Calculated properties

crystal  symmetry  case  experiment  theory  remark  result
Hf3CAs  Cmcm, no. 63  -  -  DFT-r2SCAN  -  plasma energy in r2SCAN 3.37 eV; resistivity at 300 K of a square wire 8 nm wide in r2SCAN 31.4 μΩ cm; phonon-limited resistivity at 77 K by Ziman's formula in r2SCAN 4.77 μΩ cm; Drude lifetime of the electrons at 300 K in r2SCAN 13.3 fs; rise of the phonon-limited resistivity with temperature at 300 K 0.387 % per K; ratio of the highest to the lowest resistivity by direction in r2SCAN 2.35
Zn4SeS3  Pmn21  -  -  Boltzmann equation in r2SCAN+rVV10  -  share of the lattice thermal conductivity that is tunnelling between modes at 300 K by the Boltzmann equation in r2SCAN 0.89 %; ratio of the best direction's lattice thermal conductivity to the worst's at 300 K by the Boltzmann equation in r2SCAN 1.04; lattice thermal conductivity in its worst direction at 300 K by the Boltzmann equation in r2SCAN 19.81 W/(m K); mean width of the phonons, as a share of their frequency, at 300 K by the Boltzmann equation in r2SCAN 1.43 %; mean lattice thermal conductivity at 300 K by the Boltzmann equation in r2SCAN 20.18 W/(m K)
Mg2HgCdSe4  I-42m  -  -  DD-r2SCANH with spin-orbit coupling  -  excess of the least direct gap over the band gap by DD-r2SCANH 0.00 eV
Nb4CrSi3 (100)  I4/mcm, no. 140  spin polarization neglected  -  DFT-PBEsol  -  work function 4.27 eV
MgBe2Se3  Cmc21, no. 36  temperature: 300  -  Boltzmann equation in r2SCAN+rVV10  -  mean lattice thermal conductivity in r2SCAN with dispersion forces at 300 K 19.57 W/(m K); lattice thermal conductivity in its worst direction at 300 K by the Boltzmann equation in r2SCAN 17.53 W/(m K); ratio of the best direction's lattice thermal conductivity to the worst's at 300 K by the Boltzmann equation in r2SCAN 1.18; mean width of the phonons, as a share of their frequency, at 300 K by the Boltzmann equation in r2SCAN 0.50 %; share of the lattice thermal conductivity that is tunnelling between modes at 300 K by the Boltzmann equation in r2SCAN 1.00 %
Y5As4S  Immm, no. 71  -  -  DFT-r2SCAN  -  shear modulus 59 GPa; Young's modulus 143 GPa
CdAsP  I212121  -  -  ensemble Monte Carlo (on r2SCAN's valleys corrected by HSE06)  -  fall of the electrons' velocity between the field of its maximum and twice that field 24 %; maximum drift velocity of electrons 0.93 10⁷ cm/s; field at which electrons reach 90% of their maximum velocity 17 kV/cm; electron mobility along the field by Monte Carlo 600 cm²/(V s); field at the electrons' peak velocity 23 kV/cm; mean energy of electrons at 100 kV/cm 0.762 eV
ZnIn2SnN4 (110)  I-42m, no. 121  -  -  DFT-r2SCAN  -  surface energy 1.60 J/m2
Y4AuTe3  Cmmm  -  -  r2SCAN+rVV10  without scattering by electrons; metallic, and in good metals electrons carry most of the heat; the lattice part leaves out scattering by electrons, so may be too high  lattice thermal conductivity along a at 300 K by the Boltzmann equation in r2SCAN 9.94 W/(m K); lattice thermal conductivity along b at 300 K by the Boltzmann equation in r2SCAN 7.40 W/(m K); lattice thermal conductivity along c at 300 K by the Boltzmann equation in r2SCAN 9.47 W/(m K); mean lattice thermal conductivity with one isotope of each element at 300 K by the Boltzmann equation in r2SCAN 9.09 W/(m K); lattice thermal conductivity in its best direction at 300 K by the Boltzmann equation in r2SCAN 9.94 W/(m K)
Ca2ZnSi  Amm2, no. 38  -  -  DFT-r2SCAN  -  net moment 0.00 μB/atom
CuGe2As3  Cc, no. 9  -  -  DFT-PBEsol  -  density 5.50 g/cm³; energy above competing phases 12 meV/atom; states at Fermi level 0.06 per eV per atom
Ba4Sr8Ca  R-3m, no. 166  -  -  r2SCAN+rVV10  -  shear modulus 7 GPa; Young's modulus 18 GPa
Sc2SeS2  Immm, no. 71  -  -  DFT-r2SCAN  -  lattice thermal conductivity in its best direction at 300 K by the Boltzmann equation in r2SCAN 12.85 W/(m K)
ordered Mg0.5Zn0.5S  P-4m2, no. 115  -  -  a fit to the RPA's screening (on r2SCAN's bands)  -  inverse range of the screening 1.24 Å⁻¹
Ag2ZnSiTe4  I-4, no. 82  -  -  DD-r2SCANH with spin-orbit coupling  -  calculated band gap 1.42 eV
SrBiO3  P21/c, no. 14  -  volume 15.38 Å³/atom (diffraction)  DFT-r2SCAN  -  volume 15.5 Å³/atom
Mn24Fe5  Fmm2, no. 42  -  -  DFT-r2SCAN  -  volume 13.7 Å³/atom
Lu2NS (20-23)  P63/mmc, no. 194  -  -  DFT-r2SCAN  -  surface energy 1.43 J/m2
Na2Zn3Al  R-3m, no. 166  -  -  DFT-r2SCAN  -  density 4.00 g/cm³; energy above competing phases 27 meV/atom; cohesive energy 1.73 eV/atom; states at Fermi level 0.30 per eV per atom
KNi3S3  P63/m, no. 176  -  -  r2SCAN+rVV10  -  bulk modulus 40 GPa
CsCl-type LiHg  Pm-3m  -  -  DFT-r2SCAN  -  density 9.61 g/cm³; energy above competing phases -39 meV/atom; cohesive energy 1.40 eV/atom; states at Fermi level 0.29 per eV per atom
MoB-type tungsten monoboride  -  -  -  DFT-r2SCAN  -  width of the hyperbolic range of photon energy 0.00 eV; chroma C* 2; lightness L* 83.3; redness a* -2; yellowness b* 0.0; least plasma energy over polarisations 4.94 eV
Sr6Y2Al4O15  C2, no. 5  -  -  DFT-r2SCAN  -  density 4.50 g/cm³; energy above competing phases -10 meV/atom; cohesive energy 6.16 eV/atom
Sc3NiSn2  Pnma, no. 62  -  -  r2SCAN+rVV10  the magnetic order is undecided  net moment 0.12 μB/atom
Zr3Rh3Ga  Cmcm  -  -  DFT-r2SCAN  -  energy of formation -0.80 eV/atom
Ni4Ta2O9  P-3c1  -  -  r2SCAN+U  -  free path beyond which half of the heat is carried at 600 K by the Boltzmann equation in r2SCAN+U 35.2 nm; share of the heat-carrying phonons' scattering that is by four-phonon collisions at 600 K by the Boltzmann equation in r2SCAN+U 8.0 %
ordered Mg0.25Zn0.75Se  I-42m, no. 121  -  -  derived from AMSET without the carriers' screening of phonons (r2SCAN's bands fitted to HSE06's, with spin-orbit coupling), and from the phonons' Boltzmann equation (r2SCAN)  -  peak figure of merit with electrons at 600 K for the lattice scaled from 300 K 0.0389
Mg2Mn3AlS8  C2/m, no. 12  -  -  DFT-r2SCAN  -  volume 19.2 Å³/atom
Pr4O4(PO4)Cl  Pmn21, no. 31  -  -  G0W0@r2SCAN  4f levels left out  calculated least direct gap by G0W0, before the exciton 6.96 eV
cubic double perovskite strontium aluminum tantalate  -  -  -  DFT-HSE06  -  calculated band gap 5.22 eV
thallium gallium telluride (TlGaTe2)  I4/mcm, no. 140  -  -  r2SCAN+rVV10  -  net moment 0.00 μB/atom
rhombohedral Lu6MoO12  -  -  -  DFT-r2SCAN  -  lattice thermal conductivity along a at 300 K by the Boltzmann equation in r2SCAN 2.82 W/(m K); lattice thermal conductivity along b at 300 K by the Boltzmann equation in r2SCAN 2.82 W/(m K); lattice thermal conductivity along c at 300 K by the Boltzmann equation in r2SCAN 3.86 W/(m K); free path beyond which half of the heat is carried at 300 K by the Boltzmann equation in r2SCAN 34.3 nm; mean lattice thermal conductivity with one isotope of each element at 300 K by the Boltzmann equation in r2SCAN 3.17 W/(m K); share of the heat-carrying phonons' scattering that is by four-phonon collisions at 300 K by the Boltzmann equation in r2SCAN 21.8 %